DFT results

WC-type molybdenum monophosphide by r²SCAN (remark: without LO-TO splitting) => top zone-centre optical mode 409 cm^-1; vs experimental value: highest zone-centre phonon 409 cm⁻¹ (single crystal, Raman at room temperature)
moissanite-6H (carborundum) by r²SCAN => average volume per atom 10 Å^3/atom; vs experimental value: volume 10.36 Å³/atom (6-layer polytype, diffraction)
tetragonal BeCdSi2As4 (No. 82), uniaxial [001] strain of -2.25%, laterally clamped by PET-OMAD-S (machine-learned potential) => lowest zone-center optical phonon frequency (negative if imaginary) 68.29 cm^-1
ScAuAg (I4mm) by BEEF-vdW => density of states within about 0.2 eV of the Fermi energy 0.408 states/eV per atom, ⟨vF⟩ 5.158 10⁵ m/s